Simulation summary

GeTiO₄ (P2₁) by SevenNet-0 (machine-learned potential) -> atomic volume 20.0 Å³/atom
Ga₂PAs (P3m1) by GFN1-xTB (tight binding) -> atomic volume 23.2 Å³/atom
GaSb (R3̄m) by GGA-PBE -> atomic volume 30.7 Å³/atom
MnNi3Cr8O16 (Pmm2) by PBE+U -> atomic volume 10.9 Å³/atom
MoFe2Al (Fm-3m) by GGA-PBEsol (remark: not the ground state) -> atomic volume 12.1 Å³/atom
Ga2AlPAs2 (I-4m2), +1.5% uniaxial strain along [100] by GGA-PBEsol -> atomic volume 22.0 Å³/atom
WTaTiSi₆ (P2) by r²SCAN -> atomic volume 13.9 Å³/atom
1T-HfSe₂ by PBE+D3(BJ) -> atomic volume 24.2 Å³/atom
TlBiSeTe (R3m), -2% biaxial strain in the (0001) plane by PET-MAD-S 1.6 (machine-learned potential) -> atomic volume 32.5 Å³/atom
Zn2SSe (Cm) by PET-OMAD-S (machine-learned potential) -> atomic volume 20.8 Å³/atom
BaAg2S2 (P-3m1) by GGA-PBEsol -> atomic volume 23.0 Å³/atom; vs measured: volume 23.97 Å³/atom (diffraction)
fcc Pt by LDA -> atomic volume 14.7 Å³/atom; vs measured: volume 15.08 Å³/atom (diffraction)
cubic TiPbO₃ by LDA -> atomic volume 11.7 Å³/atom; vs measured: TiPbO3 (P4mm): volume 12.62 Å³/atom (298 K, diffraction)
orthorhombic Cu₃LaBa₂O₇, uniaxial [001] strain of -1% by PET-MAD-S 1.6 (machine-learned potential) -> atomic volume 13.6 Å³/atom
GeSiCSn (Cm), at 20 GPa by GGA-PBEsol -> atomic volume 14.5 Å³/atom
PtMo₃ (Pm3̄m) by MACE-MPA-0 (machine-learned potential) -> atomic volume 15.7 Å³/atom; vs measured: PtMo3 (Pm-3n): volume 15.50 Å³/atom (diffraction)
β′-RuNb, 12 GPa by PET-OMat-S (machine-learned potential) -> atomic volume 15.3 Å³/atom; vs measured: RuNb (P4/mmm) at ambient pressure: volume 15.21 Å³/atom (diffraction)
zinc-blende SiGe (F-43m) by GGA-PBEsol -> atomic volume 21.3 Å³/atom
Hf3Zr3Ti2O16 (C2) by SevenNet-l3i5 (machine-learned potential) -> atomic volume 11.3 Å³/atom
Lu2AgTl (Fm-3m), at 6 GPa by PET-MAD-S 1.6 (machine-learned potential) -> atomic volume 22.0 Å³/atom
KNaFeF4 (I4mm), +2% uniaxial strain along [001] by SevenNet-l3i5+D3(BJ) (machine-learned potential) -> atomic volume 15.3 Å³/atom
AuKO₂ (Cmcm), uniaxial [001] strain of +2% by MACE-MPA-0 (machine-learned potential) -> atomic volume 21.0 Å³/atom; vs measured: unstrained AuKO2 (Pmmm): volume 15.75 Å³/atom (diffraction)
KAlSTe (Pmm2), at 4.5 GPa by PBE+D4 -> atomic volume 28.3 Å³/atom
ScSbSeTe₂ (R3m), (0001) biaxial strain, ε = -2% by PBE+D3(BJ) -> atomic volume 27.0 Å³/atom